First-principles data

crystal, space group, case, method, remark, result, experiment
trirutile CoTa2O6, -, -, DFT-r2SCAN, -, lattice constant a 4.749 Å; lattice constant c 9.136 Å; density 8.330 g/cm³; mean distance to the nearest neighbour 1.993 Å; shortest distance between two atoms 1.974 Å, "a = 4.736, c = 9.171 Å (trirutile)"
rock-salt TiC, Fm-3m, "Bi(Ti) defect, 1 out of 16", DFT-PBEsol, -, lattice constant a 4.346 Å; mean distance from the doped site to its 6 nearest neighbours 2.286 Å; change in volume per atom 3.675 %, -
ordered Ge0.7Si0.3, P1, -, DFT-PBE, -, lattice constant a 4.008 Å; lattice constant b 4.008 Å; lattice constant c 16.54 Å, -
HfZrN2, R-3m, "Mo substituting for Zr, 1 in 7", DFT-r2SCAN, -, lattice constant a 3.201 Å; lattice constant c 15.79 Å; mean distance from the doped site to its 6 nearest neighbours 2.332 Å; change in volume per atom -1.029 %, -
Ag2NiSn, P4/nmm, -, DFT-PBEsol, -, lattice constant a 4.194 Å; lattice constant c 7.330 Å; density 10.13 g/cm³; mean distance to the nearest neighbour 2.691 Å; shortest distance between two atoms 2.596 Å, -
MnFeTi2O6, R3, "Sn(Ti) defect (site 2 of 2), 1 out of 8", DFT-PBEsol, not the ground state, lattice constant a 5.104 Å; lattice constant c 13.93 Å; mean distance from the doped site to its 6 nearest neighbours 2.078 Å; change in volume per atom 1.854 %, -
LiZn, P4/mmm, -, DFT-PBEsol, -, lattice constant a 3.029 Å; lattice constant c 3.032 Å, -
RuCoNi2, Cm, -, DFT-PBEsol, -, lattice constant a 4.397 Å; lattice constant b 2.539 Å; lattice constant c 8.218 Å; density 10.21 g/cm³; mean distance to the nearest neighbour 2.470 Å; mean distance from Ru to its 12 nearest neighbours 2.539 Å, -
TaB, -, "(001) thin film, approximately 8 Å thick", DFT-PBEsol, -, lattice constant a 3.266 Å; lattice constant b 8.654 Å; mean distance to the nearest neighbour 2.068 Å; height between the outermost atoms 6.130 Å, -
CrCl3, -, atomically thin sheet, DFT-PBE, -, lattice constant a 6.044 Å; height between the outermost atoms 2.677 Å, -
In, P63/mmc, -, DFT-PBEsol, -, lattice constant a 3.287 Å; lattice constant c 10.80 Å; density 7.545 g/cm³; mean distance to the nearest neighbour 3.287 Å; shortest distance between two atoms 3.287 Å, "In (distorted cubic close-packed, I4/mmm): density 7.29 g/cm³ (298 K)"
In6PAs5, P3m1, "Se(As) defect (site 2 of 5), 1 out of 20", DFT-r2SCAN, -, lattice constant a 4.311 Å; lattice constant c 21.08 Å; mean distance from the doped site to its 4 nearest neighbours 2.756 Å; change in volume per atom 0.925 %, -
TiVC2, P4/mmm, -, DFT-PBEsol, -, lattice constant a 2.973 Å; lattice constant c 4.195 Å, -
ordered In0.25Ga0.75Sb, P-43m, -, DFT-r2SCAN, -, lattice constant a 6.241 Å, -
SnSi2Ge3, Cm, "P(Ge) defect (site 6 of 6), x_P = 16.7%", DFT-PBEsol, -, lattice constant a 17.28 Å; lattice constant b 4.112 Å; lattice constant c 8.032 Å; mean distance from the doped site to its 4 nearest neighbours 2.419 Å; change in volume per atom -1.454 %, -
In3GaSe4, P21/m, -, PBE+D3(BJ), -, lattice constant a 6.879 Å; lattice constant b 3.959 Å; lattice constant c 16.57 Å; density 5.373 g/cm³; mean distance to the nearest neighbour 2.588 Å; β of the conventional cell 90.11 °, -
LiMg7, P-6m2, "Zn(Mg) defect (site 1 of 4), 1 out of 28", DFT-PBEsol, -, lattice constant a 3.166 Å; lattice constant c 20.01 Å; mean distance from the doped site to its 12 nearest neighbours 3.096 Å; change in volume per atom -1.615 %, -
ZrAl3-type Pd3Tl, -, "Pb(Tl) defect, x_Pb = 25%", DFT-PBEsol, -, lattice constant a 4.098 Å; lattice constant c 15.42 Å; mean distance from the doped site to its 12 nearest neighbours 2.843 Å; change in volume per atom 0.435 %, -
In7P5As2, R3m, "Sn(P) defect (site 5 of 5), x_Sn = 20%", DFT-PBE, -, lattice constant a 4.280 Å; lattice constant c 75.72 Å; mean distance from the doped site to its 4 nearest neighbours 2.876 Å; change in volume per atom 4.642 %, -
wurtzite ZnTe, P63mc, "Mg(Zn) defect, +0.8% biaxial strain in the (0001) plane, 1/18 doping", DFT-PBE, -, lattice constant a 4.395 Å; lattice constant c 7.174 Å; mean distance from the doped site to its 4 nearest neighbours 2.789 Å; change in volume per atom 0.436 %, -
galena (PbS), Fm-3m, "As substituting for S, 1 in 16", DFT-PBE, -, lattice constant a 6.003 Å; mean distance from the doped site to its 6 nearest neighbours 2.998 Å; change in volume per atom -0.116 %, -
InGaAl2P4, P3m1, -, DFT-PBEsol, -, lattice constant a 3.922 Å; lattice constant c 12.93 Å, -
MgCoGeO4, Imma, "Na substituting for Mg, 1 in 4", DFT-PBEsol, -, lattice constant a 5.893 Å; lattice constant b 5.880 Å; lattice constant c 8.351 Å; mean distance from the doped site to its 6 nearest neighbours 2.180 Å; change in volume per atom 0.569 %, -
CaSnF2I2, P4mm, -, rev-vdW-DF2, -, lattice constant a 4.066 Å; lattice constant c 9.005 Å; density 5.027 g/cm³; mean distance to the nearest neighbour 2.704 Å; mean spacing of the layers 9.005 Å, -
SrSn4, Cmcm, -, DFT-PBEsol, -, lattice constant a 4.736 Å; lattice constant b 17.00 Å; lattice constant c 6.917 Å; density 6.710 g/cm³; mean distance to the nearest neighbour 3.173 Å; mean distance from Sr to its 13 nearest neighbours 3.478 Å, "a = 4.581, b = 17.315, c = 7.024 Å (orthorhombic Cmcm, 100 K, single crystal XRD, on the paper's own axes)"
YInCl2, R3m, -, PBE+D3(BJ), -, lattice constant a 3.632 Å; lattice constant c 26.96 Å; density 4.442 g/cm³; mean distance to the nearest neighbour 2.747 Å; mean spacing of the layers 8.988 Å, -
WP, P-6m2, -, DFT-PBEsol, -, lattice constant a 3.214 Å; lattice constant c 3.192 Å; density 12.49 g/cm³; mean distance to the nearest neighbour 2.448 Å; shortest distance between two atoms 2.448 Å, "WP (MnP-type, Pnma): density 12.3 g/cm³"
TaMo4, R-3m, -, DFT-PBEsol, -, lattice constant a 4.467 Å; lattice constant c 13.66 Å; density 11.92 g/cm³; mean distance to the nearest neighbour 2.713 Å; shortest distance between two atoms 2.693 Å, -
ordered Sb2Se1.5Te1.5, -, atomically thin sheet, DFT-r2SCAN, -, lattice constant a 4.165 Å; lattice constant b 7.210 Å; height between the outermost atoms 7.152 Å, -
ordered AlTe0.5Se0.5, R3m, -, PBE+D3(BJ), -, lattice constant a 3.901 Å; lattice constant c 24.92 Å, -
LuH3O3, P63, "Ca(Lu) defect, 1 out of 4", DFT-PBEsol, -, lattice constant a 6.171 Å; lattice constant c 3.437 Å; mean distance from the doped site to its 15 nearest neighbours 2.540 Å; change in volume per atom 1.187 %, -
VMoN2, P-6m2, -, DFT-PBEsol, -, lattice constant a 2.827 Å; lattice constant c 5.244 Å; density 8.002 g/cm³; mean distance to the nearest neighbour 2.082 Å; shortest distance between two atoms 2.070 Å, -